crystal & space group & case & lab value & method & cell volume per atom [Å^3/atom] \\
\hline
Ga3P2N & No. 119 & - & - & WC & 16.9 \\
Ta2WCu & No. 123 & - & - & PBE & 16.2 \\
Sr4SeO3 & Pm-3m & - & - & PBEsol & 20.9 \\
RhAl3 & No. 187 & - & - & r2SCAN & 15.1 \\
cubic ZnTe & - & - & volume 28.08 Å³/atom (diffraction) & PET-OMAD-S+D3(BJ) (machine-learned potential) & 27.0 \\
inverse perovskite LiBaF3 & - & under an applied pressure of 4 GPa & - & PBEsol & 11.8 \\
rock-salt ScP & No. 225 & - & volume 18.74 Å³/atom (diffraction) & PBEsol & 18.1 \\
löllingite (FeAs2) & - & under an applied pressure of 5 GPa & FeAs2 (Pnnm) at ambient pressure: volume 15.24 Å³/atom (diffraction) & rev-vdW-DF2 & 14.9 \\
α-Zr2N2S & - & (0001) in-plane biaxial strain of -1.5% & unstrained Zr2N2S (P-3m1): volume 14.43 Å³/atom (diffraction) & CHGNet 0.3.0 (machine-learned potential) & 14.8 \\
rock-salt PbSe & - & - & volume 28.45 Å³/atom (120 K, diffraction) & PBEsol & 28.4 \\
Zr2TiC3 & I4/mmm & - & - & PBEsol & 11.9 \\
TaRe2 & P-3m1 & - & - & AM05 & 15.4 \\